ZnSiO₃ in R3c | PBEsol | volume: 8.4 Å³ per atom [measured: ZnSiO3 (C2/c): volume = 11.05 Å³/atom (diffraction)]
ordered LiAlSe₁.₅Te₀.₅ in C2 | r2SCAN+D3(BJ)-ATM | mean electron mass: 0.37 electron masses
Al2PSb in C2/m, on the lattice of Ga2PSb | PET-OMat-S (machine-learned potential) | lowest optical phonon at the zone centre (negative if imaginary): 83.87 cm⁻¹
ordered Sn₀.₂₅Ge₀.₇₅ in R3̄m, under uniaxial strain of +1% in the [112̄0] direction | HSE06 | density of states within about 0.2 eV of the Fermi level: 0.027 states/eV per atom | energy relative to the unstrained cell: 0.828 meV/atom | uniaxial stress, positive in tension: 1.026 GPa